formula; symmetry; case; functional; remark; result; expt.
Sr2NiAgSi6; Amm2; -; MACE-MPA-0 (machine-learned potential); -; volume 18.6 Å³/atom; -
Mg5ZnO6; P31m; -; DFT (r2SCAN); -; volume 11.8 Å³/atom; -
Cu3VSe3Te; R3m; -; PET-OMAD-S (machine-learned potential); -; "elastic constant C44 22.89 GPa; Poisson's ratio (Hill average) 0.271; longitudinal speed of sound in a polycrystal 3.377 km/s; transverse speed of sound in a polycrystal 1.893 km/s; elastic Debye temperature 224.6 K"; -
copper trifluoride; P6322; -; PBEsol+D3(BJ); -; volume 10.5 Å³/atom; -
Hf3NbC2N2; Pmm2; -; DFT-PBEsol; without LO-TO splitting; highest zone-center phonon frequency 655 cm-1; -
platinum ditelluride; P-3m1; +1% uniaxial strain along [11-20]; r²SCAN+SOC; -; volume 26.3 Å³/atom; unstrained PtTe2 (P-3m1): volume 24.43 Å³/atom (diffraction)
rhombohedral erbium oxide fluoride; -; -; DFT-PBEsol; -; volume 12.7 Å³/atom; -
Ge2BiGaTe5; Cm; -; vdW-DF2; -; formation energy -0.12 eV/atom; -
SrMgZn; P4/nmm; -; PET-OMat-S (machine-learned potential); -; volume 28.7 Å³/atom; -
TiO2; P21/c; -; r²SCAN+rVV10; -; volume 24.1 Å³/atom; TiO2 (P42/mnm): volume 10.40 Å³/atom (diffraction)
YZrIn; I4mm; -; hybrid DFT (HSE06); -; "density of states within about 0.2 eV of the Fermi level 0.557 states/eV per atom; mean Fermi velocity 4.865 10⁵ m/s"; -
In5P2Sb3; I-4m2; -; DFT-PBEsol; -; formation energy -0.08 eV/atom; -
AuInSn; F-43m; -; N12; -; "density of states within about 0.2 eV of the Fermi level 0.364 states/eV per atom; mean Fermi velocity 10.72 10⁵ m/s"; -
indium(II) sulfide; Pnnm; +0.5% biaxial strain in the (001) plane; B1WC; -; calculated smallest direct gap 2.601 eV; unstrained InS (Pnnm): smallest direct gap 2.44 eV (single crystal, 300 K, optical measurements)
Pb3Zn2S2Se3; R3m; on the lattice of Pb3Sn2S2Se3; DFT (r2SCAN); -; lowest optical phonon at the zone centre (negative if imaginary) -29.33 cm⁻¹; -
HfTiCu4Al2; P-6m2; -; DFT (r2SCAN); -; "density 7.703 g/cm³; mean distance to the nearest neighbour 2.509 Å; lattice constant a 4.143 Å; lattice constant c 7.752 Å; mean distance from the Cu site to its 11 nearest neighbours 2.634 Å"; -
MgY2O4; Fd-3m; -; DFT (r2SCAN); without LO-TO splitting; highest zone-center phonon frequency 554 cm-1; -
lithium hexachlorohafnate; R-3; -; PET-OMat-S+D3(BJ) (machine-learned potential); -; formation energy -2.15 eV/atom; -
BAl3P2Sb2; Cm; -; PET-OMat-S (machine-learned potential); -; volume 22.4 Å³/atom; -
Au2CuSiTe4; I-4; -; PET-OMat-S (machine-learned potential); -; lowest optical phonon at the zone centre (negative if imaginary) 30.18 cm⁻¹; -
ScGe2NbO6; Amm2; -; DFT-PBEsol; without LO-TO splitting; highest zone-center phonon frequency 742 cm-1; -
Ta2NbTiS8; Pmm2; -; rVV10; -; volume 20.1 Å³/atom; -
V5Ru; Cmmm; -1.5% biaxial strain in the (100) plane; DFT-PBEsol; without LO-TO splitting; highest zone-center phonon frequency 321 cm-1; -
KYSSe; R3m; -; HISS; -; lowest optical phonon at the zone centre (negative if imaginary) 102.2 cm⁻¹; -
Ga4As2BiP; I-4; -; GFN1-xTB (tight binding); -; lowest optical phonon at the zone centre (negative if imaginary) 47.47 cm⁻¹; -
Hf4CN3; Amm2; -; DFT-PBEsol; -; "lowest optical phonon at the zone centre (negative if imaginary) 84.44 cm⁻¹; electron-phonon coupling constant λ 1.130; electrons' mean free path at 300 K 1.629 nm"; -
Ir3Ga2Al; P4/mmm; +1.5% biaxial strain in the (001) plane; hybrid DFT (HSE06); -; calculated band gap 0.00 eV; -
ZrCo3B; Pm-3m; -; hybrid DFT (HSE06); -; lowest optical phonon at the zone centre (negative if imaginary) 152.6 cm⁻¹; -
ZrIn2Ga; I4/mmm; -; PET-MAD-S 1.6 (machine-learned potential); -; volume 20.4 Å³/atom; -
In2Ga3P3Sb2; R3m; -; SOGGA; -; formation energy -0.10 eV/atom; -
KLi2LaP2; P-3m1; -; hybrid DFT (HSE06); -; "density 3.047 g/cm³; mean distance to the nearest neighbour 2.742 Å; lattice constant a 4.329 Å; lattice constant c 8.521 Å; mean distance from the K site to its 12 nearest neighbours 3.422 Å"; -
MgSc2O4; Cmcm; -; DFT (LDA); -; mean electron effective mass 1.13 m_e; -